Calculated properties

| Crystal | Symmetry | System | Method | Remark | Result | expt. |
|---|---|---|---|---|---|---|
| PdGeS$_{2}$Se | C2/m, No. 12 | phosphorus atom occupying a sulfur lattice site (2-fold site), 1 in 12 | rVV10 | - | calculated widest gap near the Fermi level 0.303 eV; calculated gap between filled and empty levels 0.303 eV | - |
| zinc chromium aluminum selenide Zn$_{2}$Cr$_{3}$AlSe$_{8}$ | R$\bar{3}$m, No. 166 | - | r²SCANh | - | calculated widest gap near the Fermi level 1.470 eV; calculated gap between filled and empty levels 1.470 eV; largest spin moment on one atom 3.088 μB | - |
| Al2O3 | Pbcn | In substituting for Al, 1 in 16 | HSE06 | - | calculated widest gap near the Fermi level 6.698 eV; calculated gap between filled and empty levels 6.698 eV | undoped Al2O3 (α (sapphire), R-3c): band gap = 8.8 eV |
| Zn3Al2Se6 | R3 | In substituting for Zn, 8.33% In | PBEsol0 | - | calculated widest gap near the Fermi level 1.956 eV; largest spin moment on one atom 0.207 μB | - |
| strontium lutetium copper selenide SrLuCuSe$_{3}$ | Cmcm, No. 63 | phosphorus atom occupying a selenium lattice site (5-fold site), 1 in 18 | PBEsol | - | calculated widest gap near the Fermi level 0.838 eV; calculated gap between filled and empty levels 0.000 eV | - |
| Cd$_{5}$Se$_{3}$Te$_{2}$ | Cm, No. 8 | phosphorus atom occupying a tellurium lattice site (site 1 of 2), 1 in 6 | HISS | doubtful: the run may have ended in a false, metastable or unconverged electronic or spin state | calculated widest gap near the Fermi level 1.104 eV; net spin moment of the cell 0.000 μB; largest spin moment on one atom 0.070 μB | CdSe0.6Te0.4 (hexagonal, P63mc): band gap = 1.55 eV (film, optical absorption) |
| Ba$_{4}$B$_{2}$N$_{4}$O | Cmce, No. 64 | - | PBEsol | - | calculated widest gap near the Fermi level 2.856 eV; calculated gap between filled and empty levels 2.856 eV | - |
| Na3POS3 | Cmc21 | Se substituting for S (5-fold site), 8.33% Se | HSE06 | - | calculated widest gap near the Fermi level 3.873 eV; calculated gap between filled and empty levels 3.873 eV | - |
| Al7P6Sb | R3 | - | HSE06 | - | calculated widest gap near the Fermi level 2.098 eV; calculated gap between filled and empty levels 2.098 eV | - |
| Sr2Bi2O5 | P21/c | Cd substituting for Bi, 1 in 8 | PBEsol | - | calculated widest gap near the Fermi level 2.145 eV; calculated gap between filled and empty levels 0.000 eV | - |
| thortveitite-type In$_{2}$Si$_{2}$O$_{7}$ | - | rhodium atom occupying a silicon lattice site, 1 in 6 | r2SCAN | - | calculated widest gap near the Fermi level 1.238 eV; calculated gap between filled and empty levels 1.238 eV | - |
| gamma-InSe | R3m | Ta substituting for In (site 2 of 2), 1 in 14 | HSE06+D3(BJ) | doubtful: this method may have relaxed the cell to another structure than the given one | calculated widest gap near the Fermi level 0.823 eV; calculated gap between filled and empty levels 0.823 eV | undoped InSe (R3m): band gap = 1.35 eV (at an unstated temperature, from exciton peaks in transmission) |
| calcium fluoride CaF$_{2}$ | P$\bar{6}$2m, No. 189 | - | N12-SX | - | calculated widest gap near the Fermi level 9.518 eV; calculated gap between filled and empty levels 9.518 eV | CaF2 (Fm-3m): band gap = 12.5 eV |
| Sb$_{2}$Se$_{3}$ | P2$_{1}$/m, No. 11 | - | r²SCAN-L | - | calculated widest gap near the Fermi level 0.314 eV; calculated gap between filled and empty levels 0.314 eV | Sb2Se3 (orthorhombic, Pnma): band gap = 1.2 eV (0 K, approximate) |
| cesium thallium indium iodide CsTlIn$_{2}$I$_{4}$ | P2/m, No. 10 | - | RS-DDH | - | calculated widest gap near the Fermi level 3.104 eV; calculated gap between filled and empty levels 3.104 eV | - |
| cesium gold copper arsenide Cs$_{4}$AuCuAs$_{2}$ | C2/m, No. 12 | neutral copper-on-gold antisite defect, 32-atom cell | WC | - | calculated widest gap near the Fermi level 0.911 eV; calculated gap between filled and empty levels 0.911 eV | - |
| titanium sulfide TiS$_{3}$ | P2$_{1}$/m, No. 11 | cobalt atom occupying a titanium lattice site, 25% Co | rVV10 | doubtful | calculated widest gap near the Fermi level 0.260 eV | undoped TiS3 (P21/m): band gap = 1.07 eV (optical absorption) |
| Li2O | Pnma | As substituting for O, 1 in 16 | HSE06 | - | calculated widest gap near the Fermi level 3.748 eV; calculated gap between filled and empty levels 1.581 eV; net spin moment of the cell 1 μB; largest spin moment on one atom 0.361 μB | undoped Li2O (Fm-3m): band gap = 8.0 eV |
| magnesium mercury zinc sulfide Mg$_{2}$HgZnS$_{4}$ | P3m1, No. 156 | neutral interstitial fluorine atom, 32-atom cell | AK13 | doubtful: the moment doesn't fit the electron count, so bands are partly filled on this k-mesh | calculated widest gap near the Fermi level 2.478 eV; calculated gap between filled and empty levels 0.000 eV | - |
| In5SnSb3Te | P1 | Mg substituting for In (site 5 of 5), 1 in 15 | HSE06 | - | calculated widest gap near the Fermi level 0.364 eV; calculated gap between filled and empty levels 0.000 eV | - |
| chalcopyrite ZnSiP2 | I-42d | Ge substituting for Si, 1 in 8 | HSE06 | - | calculated widest gap near the Fermi level 2.003 eV; calculated gap between filled and empty levels 2.003 eV | undoped ZnSiP2 (I-42d): band gap = 2.2 eV (approximate value) |
| Bi2O2S | C2/c | Zr substituting for Bi, 1 in 16 | BLYP | - | calculated widest gap near the Fermi level 1.422 eV; calculated gap between filled and empty levels 0.000 eV | - |
| Zn$_{4}$Mg$_{2}$S$_{3}$Se$_{3}$ | Pm, No. 6 | chlorine atom occupying a selenium lattice site (site 3 of 3), 1 in 6 | mTASK | - | calculated widest gap near the Fermi level 3.563 eV; calculated gap between filled and empty levels 0.000 eV | - |
| CoCaS$_{2}$O$_{8}$ | C2/m, No. 12 | neutral interstitial hydrogen atom, 36-atom cell | HSE06 | doubtful | calculated widest gap near the Fermi level 2.800 eV | - |
| Si$_{15}$Cl | R$\bar{3}$m, No. 166 | close pair | B3PW91 | - | calculated widest gap near the Fermi level 0.569 eV; calculated gap between filled and empty levels 0.569 eV | - |
| rubidium potassium copper phosphide Rb$_{3}$KCu$_{2}$P$_{2}$ | Pm, No. 6 | - | HSE06 | - | calculated widest gap near the Fermi level 1.887 eV; calculated gap between filled and empty levels 1.887 eV | - |
| Ge$_{9}$Si$_{5}$ | Cm, No. 8 | - | DD-RSH-CAM | - | calculated widest gap near the Fermi level 0.910 eV; calculated gap between filled and empty levels 0.910 eV | - |
| Hf4S5Te3 | Pm | - | r²SCANh | - | calculated widest gap near the Fermi level 0.368 eV; calculated gap between filled and empty levels 0.368 eV | - |
| cesium telluride CsTe | Pbam, No. 55 | - | B1WC | - | calculated widest gap near the Fermi level 1.923 eV; calculated gap between filled and empty levels 1.923 eV | - |
| CaGe$_{2}$O$_{5}$ | P$\bar{1}$, No. 2 | strontium atom occupying a calcium lattice site, 1 in 4 | PBE0 | doubtful: the cell isn't fully relaxed | calculated widest gap near the Fermi level 5.287 eV; calculated gap between filled and empty levels 5.287 eV | - |
| calcium aluminum oxide CaAl$_{2}$O$_{4}$ | P2$_{1}$/m, No. 11 | carbon atom occupying an oxygen lattice site (site 2 of 4), 1 in 32 | r2SCAN | doubtful | calculated widest gap near the Fermi level 2.140 eV | - |
| K$_{2}$S$_{2}$O$_{5}$ | P2$_{1}$/m, No. 11 | neutral vacancy on the oxygen sublattice (site 1 of 3), 36-atom cell | HISS | - | calculated widest gap near the Fermi level 4.159 eV; calculated gap between filled and empty levels 4.159 eV | - |